Simulation summary

At the PET-MAD-S 1.6+D3(BJ) (machine-learned potential) level, Ag3NbSe4 in P-43m shows a VRH shear modulus G of 9.56 GPa, a polycrystalline Young's modulus (Hill) of 24.76 GPa, a C11 of 44.03 GPa, a C12 of 8.16 GPa, a C44 of 6.10 GPa and a Voigt-Reuss-Hill Poisson ratio ν_VRH of 0.295.
According to WC, zinc-blende CdS in F-43m (+1% biaxial strain in the (110) plane) has a calculated min. direct gap of 0.905 eV. As measured, unstrained CdS (sphalerite, F-43m) has a band gap of 2.42 eV (298 K).
At the HSE06 level, RbCsNa2SeS in Imm2 shows a formation energy from the elements of -1.18 eV atom⁻¹.
According to PBEsol, Mg3SSe2 in Immm (remark: without LO-TO splitting) has a highest optical phonon frequency at Γ of 261 cm⁻¹.
According to HSE06, PbHg2ZnTe4 in P-4m2 has a V/N of 36.5 Å³ per atom.
According to HSE06+D3, Au2SiTe3 in Cmc21 (remark: without LO-TO splitting) has a highest optical phonon frequency at Γ of 385 cm⁻¹.
According to PBEsol, Ag8CuNi in Cmmm (+3% equibiaxial strain in (001), other strain components zero) (remark: without LO-TO splitting) has a highest optical phonon frequency at Γ of 185 cm⁻¹.
According to HSE06, RbAlSi in P63/mmc has a calculated energy gap of 0.77 eV.
At the HISS level, CdZnSe2 in P3m1 shows a calculated energy gap of 2.07 eV. When CdZnSe2 (alloy, F-43m) is measured, the band gap is 2.1 eV (experimental value quoted from Adachi's 2009 compilation).
According to LDA, AlGa2N3 in Imm2 has a V/N of 10.8 Å³ per atom.
According to HSE06, Zr8AlIn in P4/m has a formation energy from the elements of -0.18 eV atom⁻¹.
At the r2SCAN level, NbCoSn half-Heusler shows a compression modulus of 170 GPa.
According to r²SCAN+rVV10, Ta3Mn3Ir3Al2Tl in Imm2 (remark: doubtful) has an electron band mass of 0.34 m_e.
According to PET-MAD-S 1.6 (machine-learned potential), Mg4ZnS2Se3 in Imm2 ((001) biaxial strain, ε = +1.5%) has an energy difference ΔE with respect to the unstrained lattice of 1.893 meV atom⁻¹ and a mean biaxial stress (tension positive) of 0.816 GPa.
According to HSE12s+SOC, W2Ru2CuAl3 in P4mm has a DOS near EF (about ±0.2 eV) of 0.539 states/eV per atom.
At the r2SCAN level, SnSi6C in Pm shows a lattice parameter a of 6.132 Å, a b of 3.687 Å, a unit-cell parameter c of 6.582 Å, a density of 3.339 g cm⁻³, a mean nearest-neighbour distance of 2.167 Å and a conventional unit cell angle β of 90.15 deg.
At the r2SCAN level, AgTaF6 in P42/mcm shows a static k value of 10.7.
According to HSEsol, Sc5C3N in P63mc has a calculated energy gap of 0.58 eV.
At the PBEsol level, HfTiSe4 in Pmn21 shows a V/N of 23.6 Å³ per atom.
At the HSE06 level, Zn3CdTe4 in Amm2 (remark: without LO-TO splitting) shows a highest optical phonon frequency at Γ of 183 cm⁻¹.
According to PBEsol, Tl2Ag2SeTe in P-6m2 has a compression modulus of 39 GPa.
At the r2SCAN level, NiZn4Cu2 in I4/mmm shows a calculated energy gap of 0.00 eV.
At the r2SCAN level, delta′-NbN (-1.6% uniaxial strain parallel to [0001]) shows an average strain perpendicular to the loading direction of 0.324 %.
According to HSE06, CdAsP in I212121 has a calculated energy gap of 1.15 eV.
According to LDA, AlBiO3 in C2/m ((001) biaxial strain, ε = +1%) has an energy difference ΔE with respect to the unstrained lattice of 1.218 meV atom⁻¹ and a mean biaxial stress (tension positive) of 1.631 GPa.
According to HSE06, L10 FePt in P4/mmm (lattice parameters set to RuPt values) has a net magnetization of 1.84 μB/atom. Experimentally, unstrained FePt (P4/mmm) has a net moment of 1.7 μB/atom.
At the PBEsol level, BeMg3S3Se in R3m shows a formation energy from the elements of -1.19 eV atom⁻¹.
According to PET-OMat-S (machine-learned potential), RbNaO in R-3m has a compression modulus of 16 GPa.
At the MACE-MPA-0 (machine-learned potential) level, Ti6Ge2Si in P-62m shows a VRH shear modulus G of 80.23 GPa, a polycrystalline Young's modulus (Hill) of 204.6 GPa, a C11 of 265.2 GPa, a C12 of 110.3 GPa, a C13 of 112.3 GPa and a C33 of 184.6 GPa.
According to r²SCAN+D3(BJ)-ATM, Ga2SeTe2 in Cc has a calculated energy gap of 1.56 eV. Measurements on Ga2SeTe2 (defect zincblende, vacancies without long-range order, F-43m) find a band gap of 1.27 eV (optical transmission and reflectance).
At the HSE06 level, TaMo2N in Cmmm shows a DOS near EF (about ±0.2 eV) of 0.465 states/eV per atom and an avg. Fermi velocity vF of 5.500 10⁵ m/s.
According to optB88-vdW, CsCaP in P4/nmm has a V/N of 34.3 Å³ per atom.